DFT results

crystal, space group, case, theory, remark, result, experiment
ZnMgO2, Pmc21, "neutral magnesium-site vacancy, 32-atom cell", PBE, -, theoretical largest eigenvalue gap in the neighborhood of the Fermi level 2.033 eV; theoretical HOMO-LUMO gap 0.000 eV, Mg0.5Zn0.5O (alloy): band gap 4.5 eV (film)
hexagonal graphite (carbon), -, "freestanding sheet, 4 layers", r2SCAN, doubtful, workfunction 4.4 eV, "C (graphene monolayer, P63/mmc): work function 4.4 eV (monolayer, UPS)"